Computed values

With HSE06 hybrid DFT, we obtain for BaFe4O7 [P63/m] a computed minimum direct energy gap of 3.40 eV.
Calculations on C28H24O4S4 [P-1] with r2SCAN+rVV10 shifted to the HSE06 gap yield a photon energy at which the direct absorption coefficient reaches 1 μm⁻¹ of 3.94 eV, a computed blueshift of the absorption onset from the bandgap of 0.04 eV, a photon energy at which the direct absorption coefficient reaches 10 μm⁻¹ of 4.06 eV, an optical absorption coefficient for vertical transitions at a wavelength of 589 nm of 0.00 per μm and an ideal solar cell efficiency for a 0.5 μm thick absorber with direct absorption only of 0.1 %.
With r2SCAN meta-GGA, we obtain for Hf3Ti2Al4 [C2/m] a computed band gap with SOC of 0.00 eV.
With r2SCAN meta-GGA, we obtain for Rh2CrIn [Fm-3m] a formation energy of -0.32 eV per atom.
With HSE06 hybrid DFT, we obtain for K3PbMn2Cl9 [P-3m1] a computed minimum direct energy gap of 4.65 eV and a computed band gap with SOC of 3.93 eV.
Calculations on K2GaI5 [I4mm] with r2SCAN+rVV10 yield an average Bader volume of K of 25.4 Å^3, an average Bader volume of Ga of 14.8 Å^3 and an average Bader volume of I of 51.7 Å^3.
Calculations on ScPaSe4 [C2/m] with r2SCAN+rVV10 yield an in-plane electron effective mass of 3.6 m_e, a m*_DOS (electrons) of 8.0 m_e, a conduction-band effective DOS at 300 K of 5.6e+20 per cm³, an energy offset of the second conduction band from the first of 0.05 eV, a mh of 0.75 m_e and a mh* (∥ layers) of 0.69 m_e.
With r2SCAN meta-GGA, we obtain for fluorite-type LaH2 [Fm-3m] an unscreened free-carrier plasma energy ħω_p of 3.97 eV, a first (lowest) plasmon energy of 1.34 eV, an interband absorption edge of 1.57 eV, an extent of the optically clear region above the plasmon energy of 0.24 eV, a solar absorptivity of the opaque material of 59 % and a daylight transmission at 10 nm thickness of 58 %. As measured, LaH2 (Fm-3m) has a plasma energy of 3.88 eV (film, ellipsometry).
With r2SCAN+rVV10, we obtain for NaTlTeCl6 [P-31c] a hole effective mass mh* in the (001) plane of 0.85 m_e and an effective hole mass along the crystallographic c axis of 0.75 m_e.
Calculations on CsTl [Fddd] with r2SCAN meta-GGA yield a B/G of 1.93, a longitudinal sound velocity of 1.72 km/s, a transverse speed of sound of 0.95 km/s, a mean acoustic wave velocity of 1.06 km/s, a Debye temperature of 87 K and a lower limit of lattice thermal conductivity of 0.15 W/(m·K).
Calculations on La2NiTiO6 [R-3] with r2SCAN+U yield a total magnetic moment per atom of 0.00 Bohr magnetons per atom.
With r2SCAN+rVV10, we obtain for Sr4As2N [I4/mmm] an average volume per atom of 27.8 Å³/atom.
With r2SCAN meta-GGA, we obtain for Sc12Mg3Zr [P4/mmm] an incompressibility of 54 GPa.
With r2SCAN+rVV10, we obtain for RbHIBr [Pm] a formation energy of -0.97 eV per atom.
With r2SCAN+rVV10, we obtain for (C6H10N2)(ClO4)2 [P-1] an electron occupation of the 2p subshell per carbon atom of 2.8, a centre of gravity of the occupied C 2p states with respect to the top of the valence band of -4.01 eV, an electron occupation of the 1s subshell per hydrogen atom of 0.5, a centre of gravity of the occupied H 1s states with respect to the top of the valence band of -6.33 eV, an electron occupation of the 2p subshell per oxygen atom of 4.7 and a centre of gravity of the occupied O 2p states with respect to the top of the valence band of -2.95 eV.
Calculations on Sc2Co3Sn [P63/mmc] with r2SCAN meta-GGA (remark: metallic, and in good metals electrons carry most of the heat) yield a B/G of 2.26, a longitudinal sound velocity of 5.30 km/s, a transverse speed of sound of 2.80 km/s, a mean acoustic wave velocity of 3.13 km/s, a Debye temperature of 370 K and a lower limit of lattice thermal conductivity of 0.96 W/(m·K).